At the r2SCAN meta-GGA level, rhombohedral KBe2BO3F2 (R32) (R32 starting configuration) shows a calculated minimum direct band gap of 6.994 eV. In experiments on it, the optical gap is 8.45 eV (UV absorption edge).
At the HSE06 hybrid DFT level, rhombohedral KBiSSe (R3m) (R3m chemical order, 33% hetero-pairs) shows a cell volume per atom of 28.9 Å^3/atom.
According to MACE-MPA-0 (machine-learned potential), rhombohedral SrCoCuZn (R3m) (remark: without LO-TO splitting) has a highest Γ-point phonon frequency of 228 cm⁻¹.
According to rMS-RPBEl, orthorhombic Ti6NbAl5 (Cmmm) ((010)-plane biaxial strain: +0.8%) has an electronic density of states near the Fermi level (within about 0.4 eV) of 0.816 states/eV per atom.
According to r2SCAN meta-GGA, tetragonal SrLa4Mg (P4/mmm) has a c33 of 31.05 GPa, a c44 of 19.47 GPa, a Poisson's ratio (Hill) of 0.271, a polycrystalline P-wave velocity of 2.828 km s⁻¹, an isotropic aggregate V_S of 1.585 km s⁻¹ and an elastic-constant Debye temperature T_D of 156.3 K.
According to BEEF-vdW, TaRuCoPt (Pmmm) has a lowest Γ-point phonon frequency excluding acoustic modes (imaginary reported as negative) of 105.5 cm⁻¹.
At the optPBE-vdW level, monoclinic C4H8N2O4 (C2/m) shows a cell volume per atom of 9.5 Å^3/atom. As measured, it has a volume of 9.35 Å³/atom (diffraction).
At the DFT (PBEsol) level, tetragonal InMnGe (P4/nmm) shows an isotropic aggregate V_S of 2.513 km s⁻¹ and an elastic-constant Debye temperature T_D of 324.7 K.
At the EAM (force field) level, tetragonal Ti2FePt9 (P4/mmm) (remark: not the ground state) shows a bulk modulus K of 239 GPa.
At the PET-OMat-S (machine-learned potential) level, trigonal Ti3MoPd2 (P-3m1) (pressure: 12 GPa) shows a cell volume per atom of 14.8 Å^3/atom.
According to MACE-MPA-0 (machine-learned potential), trigonal TaWMo2C4 (P3m1) ((0001)-plane biaxial strain: +2%) has an E(ε) − E(0) of 16.57 meV/atom and an average in-plane stress (tensile positive) of 12.09 GPa.
At the HSE06 hybrid DFT level, LiAgTlAlS4 (I-4) shows a calculated bandgap energy of 2.27 eV.